- beta-magnesium pyrophosphate (space group C2/m, monoclinic): r2SCAN+rVV10 ΔEf -2.8 eV/atom
- lacunar spinel GaNb4S8: DFT (r2SCAN) ΔEf -1.2 eV/atom
- Sn24Ge7WTe32 (space group R3m): r2SCAN+rVV10 ΔEf -0.2 eV/atom
- Y4CS3 (space group I4/mmm): DFT (r2SCAN) ΔEf -1.9 eV/atom
- KTb2CuS4 (space group Cmcm): r2SCAN+rVV10 ΔEf -2.0 eV/atom
- Mn5FeCo6 (space group Cmmm, orthorhombic): DFT (r2SCAN) ΔEf -0.1 eV/atom
- AuSbN2 (space group I-42d, tetragonal): DFT (r2SCAN) ΔEf 0.9 eV/atom
- Ruddlesden–Popper Ba3Zr2O7: r2SCAN+rVV10 ΔEf -3.5 eV/atom
- Hf3NbO (space group Pm-3m): DFT (r2SCAN) ΔEf -1.1 eV/atom
- ZrVAl (space group Amm2, orthorhombic): DFT (r2SCAN) ΔEf -0.3 eV/atom
- BaSrPrNbO6 (space group P-1, triclinic): hybrid DFT (HSE06) ΔEf -3.1 eV/atom
- PtPb (space group P63/mmc): DFT (r2SCAN) ΔEf -0.3 eV/atom; vs lab value: formation enthalpy = -69 kJ/mol (give or take 0.034, by direct synthesis calorimetry)
- Mg5Au3 (space group I4/mcm): DFT (r2SCAN) ΔEf -0.5 eV/atom
- TaNi3 (space group Pmmn, orthorhombic): r2SCAN+rVV10 ΔEf -0.3 eV/atom
- CaHfN2 (space group R-3m): hybrid DFT (HSE06) ΔEf -1.6 eV/atom
- Li2Sn2S3 (space group C2/m): r2SCAN+rVV10 ΔEf -0.9 eV/atom
- Sr3Ga4O9 (space group P-1, triclinic): DFT (r2SCAN) ΔEf -2.5 eV/atom
- Na2BeB2O5 (space group C2/c, monoclinic): r2SCAN+rVV10 ΔEf -2.6 eV/atom
- Na2SnSe3 (space group P21/c, monoclinic): DFT (r2SCAN) ΔEf -0.9 eV/atom
- HfTeSe (space group P3m1, trigonal): rev-vdW-DF2 ΔEf -1.1 eV/atom
- Gd3InO6 (space group R-3): DFT (r2SCAN) ΔEf -3.3 eV/atom
- Sc3GaO6 (space group Ia-3, cubic): r2SCAN+rVV10 ΔEf -3.4 eV/atom
- BaGa(BO3)F2 (space group P63/m): r2SCAN+rVV10 ΔEf -3.1 eV/atom
- BiNiVO5 (space group P-1, triclinic): r2SCAN+U ΔEf -1.8 eV/atom